First-principles data

1. TiZrCaSrO6 (P-42_1m, #113): r2SCANh (remark: doubtful: it includes the strain energy of another functional's geometry) configurational energy (I-4 ordering taken as zero) 4.584 meV per atom
2. SnSiO4 (Cmmm, #65), -1% biaxial strain in the (001) plane: PW91 calculated lowest direct bandgap 1.963 eV
3. Sn2GeSiO8 (Pm, #6), +1.5% biaxial strain in the (001) plane: DFT-PBEsol mean atomic volume 11 A^3/atom
4. rocksalt lithium bromide (Fm-3m, #225), at 5 GPa: DFT-HSE06 calculated Eg 6.8 eV [measured: LiBr (Fm-3m) at ambient pressure: band gap 7.6 eV]
5. wurtzite zinc(II) oxide (P6_3mc, #186): DFT-PBEsol C33 213.8 GPa, C44 36.27 GPa, VRH Poisson's ratio 0.372, longitudinal sound velocity vl (polycrystalline) 5.928 km/s, S-wave velocity of the polycrystalline material 2.673 km/s, Debye temperature ΘD from the average sound velocity 393.6 K [measured: C33 218 GPa (zincite, single crystal, 298 K), C44 42.5 GPa (hexagonal (6mm), single crystal), Poisson's ratio 0.358 (hexagonal, 293 K, polycrystal average from single-crystal data), longitudinal speed of sound 6350 m/s, or 6.35 km/s, transverse speed of sound 2.86 km/s (298 K), Debye temperature 410 K (zincite, polycrystal, 298 K, from elastic constants, 99% dense)]
6. skippenite (Bi2Se2Te) (R-3m), +1.6% uniaxial strain along [11-20], other dimensions held: PET-MAD-S 1.6+D3(BJ) (machine-learned potential) elastic strain energy 1.718 meV per atom, applied uniaxial stress (σ > 0 for tension) 1.089 GPa
7. Ta5N6 (P6_3/mcm, #193), +2% biaxial strain in the (0001) plane: DFT-PBEsol (remark: doubtful) DOS within ~0.4 eV of EF 0.285 states/eV per atom
8. ZrHfO3Te, free-standing 2D crystal, +1% uniaxial strain along a shortest lattice vector: DFT-PBE elastic strain energy 0.849 meV per atom, uniaxial stress (tension positive) 1.345 N/m
9. WSn3Te8 (P-6m2), on the lattice of WMo3Te8: DFT-HSE06 calculated Eg 0.0 eV
10. MgKSb (P4/nmm, #129): RPBE mean atomic volume 34 A^3/atom [measured: volume 31.65 Å³/atom (diffraction)]
11. CuNbZrLi (Pmm2, #25): DFT-r2SCAN DOS within ~0.2 eV of EF 0.708 states/eV per atom
12. ZnMgO2 (P-4m2, #115), +2% biaxial strain in the (001) plane: PBE+D4 elastic strain energy 2.383 meV per atom, mean biaxial stress (tension positive) 1.502 GPa
13. GaB2N3 (Fmm2, #42): r2SCAN+rVV10 calculated lowest direct bandgap 4.097 eV
14. TaCo3 (R-3m), +1.5% uniaxial strain along [0001]: DFT-PBE unit-cell edge length a 5.136 Å, c 19.02 Å, mass per unit volume 12.30 g cm⁻³, mean nearest-neighbour distance 2.494 Å, minimum first-shell coordination distance d_min of Co 2.432 Å, maximum first-shell bond length around cobalt 2.705 Å [measured: unstrained TaCo3 (α, Cu3Au type, Pm-3m): density 12.25 g/cm³ (X-ray density, metastable phase, X-ray diffraction); unstrained TaCo3 (R-3m): a = 5.186, c = 18.87 Å (diffraction)]
15. W5Si3 (I4/mcm): DFT (LDA) mean atomic volume 14 A^3/atom
16. InSc2AlN4 (I4/mmm, #139): DFT-PBEsol CBM effective mass 0.28 mₑ
17. NaCl-type thallium(I) bromide: DFT-PBE mean electronic dielectric constant ε∞ 4.595 [measured: TlBr (Pm-3m): electronic permittivity 5.64 (low temperature)]
18. ZnCdO2 (P-4m2, #115), -1.5% uniaxial strain along [100]: DFT (LDA) mean atomic volume 13 A^3/atom
19. HgPdO2 (P2_1/c, #14): DFT-PBEsol average distance from the Pd site to its 4 nearest neighbors 2.000 Å
20. AlZr (P4/mmm, #123), -1.6% uniaxial strain along [001]: DFT (LDA) DOS within ~0.2 eV of EF 0.749 states/eV per atom, ⟨vF⟩ 4.897 10⁵ m/s, elastic strain energy 1.883 meV per atom, applied uniaxial stress (σ > 0 for tension) -2.084 GPa
21. Sn3SiGe4 (P-43m, #215): DFT-r2SCAN (remark: doubtful: the gap is so narrow that the bands may be crossed or inverted) calculated lowest direct bandgap 0.120 eV
22. InBAsSb (R3m, #160): DFT-PBE mean atomic volume 22 A^3/atom
23. Sc2CdO4 (Fd-3m, #227), on the lattice of CdGa2O4: MACE-MPA-0 (machine-learned potential) softest optical mode frequency at q = 0 (negative if unstable) 92.69 cm-1
24. Ga2TeSe, free-standing 2D crystal, -0.5% biaxial strain in its plane: DFT-PBE calculated Eg 1.2 eV
25. AlPdLi2 (F-43m, #216): DFT (LDA) mean atomic volume 13 A^3/atom [measured: volume 13.72 Å³/atom (diffraction)]
26. Al5GaAs4Sb2 (P1), -2% biaxial strain in the (100) plane: DFT (LDA) CBM effective mass 0.09 mₑ
27. MnAs2O4 (P4_2/mbc, #135): DFT-PBEsol (remark: not the ground state) E_form -1.3 eV/atom
28. Ge2SSe, sheet, +0.5% biaxial strain in its plane: DFT-PBE (remark: doubtful: it relaxed to a cell whose proportions differ from the given one's by over 8%) calculated Eg 1.5 eV
29. Ba2ZrTiO6 (P4mm), +2% biaxial strain in the (001) plane: PET-OMAD-S (machine-learned potential) elastic strain energy 10.29 meV per atom, mean biaxial stress (tension positive) 5.848 GPa
30. BFO (BiFeO3) (R3m, #160), at 4 GPa: DFT-PBEsol unit-cell edge length a 5.363 Å, c 6.741 Å, mass per unit volume 9.283 g cm⁻³, mean nearest-neighbour distance 1.973 Å, minimum first-shell coordination distance d_min of O 1.893 Å, maximum first-shell bond length around oxygen 1.940 Å [measured: BiFeO3 (rhombohedral R3c) at ambient pressure: density 8.33 g/cm³ (powder, X-ray density, XRD Rietveld)]
31. Mo2SSe3 (Imm2, #44), +1% biaxial strain in the (010) plane: rev-vdW-DF2 mean atomic volume 20 A^3/atom
32. InSc3Y2N6 (C2/m, #12): DFT-r2SCAN isotropic shear modulus μ (Hill approximation) 126.8 GPa, Young's modulus E in the Hill approximation 310.9 GPa